Formula; Space group; Case; Functional; Remark; Result; measured
(001)-oriented Mn2Fe3 surface; C2/m, monoclinic; 4.4-Å-thick slab; DFT (PBEsol); -; "D(E) averaged from about 0.2 eV below to about 0.2 eV above EF 1.284 states/eV per atom; spin polarization P close to the Fermi level 7.77 %; largest local spin magnetic moment μ_spin 3.178 Bohr magnetons"; -
BeAlB; -; (110)-cut slab, roughly 9 angstroms thick; DFT (PBEsol); -; D(E) averaged from about 0.2 eV below to about 0.2 eV above EF 0.110 states/eV per atom; -
Li2AgPb; F-43m, cubic; -; DFT (PBE); -; "D(E) averaged from about 0.2 eV below to about 0.2 eV above EF 0.264 states/eV per atom; ⟨vF⟩ 10.22 10⁵ m/s"; -
ZrAgZnC2; I-4m2; (100) surface, 8.1 Å film; revPBE; -; D(E) averaged from about 0.2 eV below to about 0.2 eV above EF 0.289 states/eV per atom; -
HfZrSe2Te2; Pm, monoclinic; -; DFT (PBEsol); -; D(E) averaged from about 0.2 eV below to about 0.2 eV above EF 0.227 states/eV per atom; -
(010)-oriented PdNiSi2 surface; Pmc2_1, orthorhombic; 11.9-Å-thick slab; AM05; -; D(E) averaged from about 0.2 eV below to about 0.2 eV above EF 0.462 states/eV per atom; -
(110)-oriented half-Heusler MgCuSn surface; -; 6.6-Å-thick slab; DFT-LDA; doubtful; D(E) averaged from about 0.2 eV below to about 0.2 eV above EF 0.394 states/eV per atom; -
2H-TaS2; P63/mmc; sheet, 1 layer; DFT (r2SCAN); -; D(E) averaged from about 0.2 eV below to about 0.2 eV above EF 0.721 states/eV per atom; -
Si3CSn2; Imm2; (010) surface, 5.9 Å film; rSCAN; -; D(E) averaged from about 0.2 eV below to about 0.2 eV above EF 0.716 states/eV per atom; -
(001)-oriented G-phase MnAl12 surface; -; 11.1-Å-thick slab; WC; -; D(E) averaged from about 0.2 eV below to about 0.2 eV above EF 0.405 states/eV per atom; -
Nb2WMo2; R-3m, rhombohedral; -; DFT (r2SCAN); -; D(E) averaged from about 0.2 eV below to about 0.2 eV above EF 0.494 states/eV per atom; -
ZrTiSi2; Pmn2_1, orthorhombic; -; DFT (PBEsol); -; D(E) averaged from about 0.2 eV below to about 0.2 eV above EF 0.294 states/eV per atom; -
(100)-oriented TaNiAl2 surface; I-4m2, tetragonal; 3.8-Å-thick slab; vdW-DF2; doubtful; D(E) averaged from about 0.2 eV below to about 0.2 eV above EF 0.595 states/eV per atom; -
(110)-oriented copper surface; -; 6.3-Å-thick slab; PBEsol+D3(BJ); -; D(E) averaged from about 0.2 eV below to about 0.2 eV above EF 0.282 states/eV per atom; -
Co2NiSi6; P-3m1; (11-20) surface, 7.6 Å film; DFT (PBE); -; D(E) averaged from about 0.2 eV below to about 0.2 eV above EF 0.554 states/eV per atom; -
CaMnSi; P4/nmm, tetragonal; -; DFT-LDA; -; "D(E) averaged from about 0.2 eV below to about 0.2 eV above EF 0.696 states/eV per atom; spin polarization P close to the Fermi level -27.72 %; largest local spin magnetic moment μ_spin 2.358 Bohr magnetons"; ordered moment = 3.3 μB (for Mn, roughly, by neutron diffraction)